1. HfO₈Ti₃ (C2/m): rSCAN theoretical bandgap 2.3 eV
2. GeO₈Si₂Sn (Pm), +0.75% (001) biaxial strain: HSE06@PBE theoretical bandgap 4.1 eV
3. GaIn₂P₃ (Cm): HSEsol theoretical bandgap 1.4 eV
4. NiClI, sheet: rSCAN theoretical bandgap 0.8 eV
5. IrLaSi₃ (I4mm), -1.5% (110) biaxial strain: SCAN theoretical bandgap 0.0 eV; vs lab value: unstrained IrLaSi3 (I4mm): band gap 0 eV (a metal, no gap)
6. defect chalcopyrite mercury gallium selenide (I4̄), +1% (001) biaxial strain: TPSS theoretical bandgap 1.1 eV; vs lab value: unstrained HgGa2Se4 (defect chalcopyrite, I-4): band gap 1.95 eV (298 K)
7. InN₃Y₂ (C2/c): DFT (PBEsol) theoretical bandgap 1.4 eV
8. GeHfN₈Si₄ (Pm), [010] axis strained uniaxially by +0.75%: GFN1-xTB (tight binding) theoretical bandgap 2.1 eV
9. AsBrZr, 2D form, in-plane uniaxial ε = +2.4%, ⊥ shortest lattice translation, other dimensions kept constant: PW91 theoretical bandgap 1.7 eV
10. Sn3SiO8 (P2): DFT (PBEsol) theoretical bandgap 1.6 eV
11. HgS₂SeTa, 2D form: HSE06@PBE theoretical bandgap 2.4 eV
12. rhombohedral bismuth(III) selenide (R3̄m), -0.8% (0001) biaxial strain: HSE06@PBE theoretical bandgap 0.6 eV; vs lab value: unstrained Bi2Se3 (rhombohedral tetradymite, R-3m): band gap 0.22 eV (10 K, luminescence)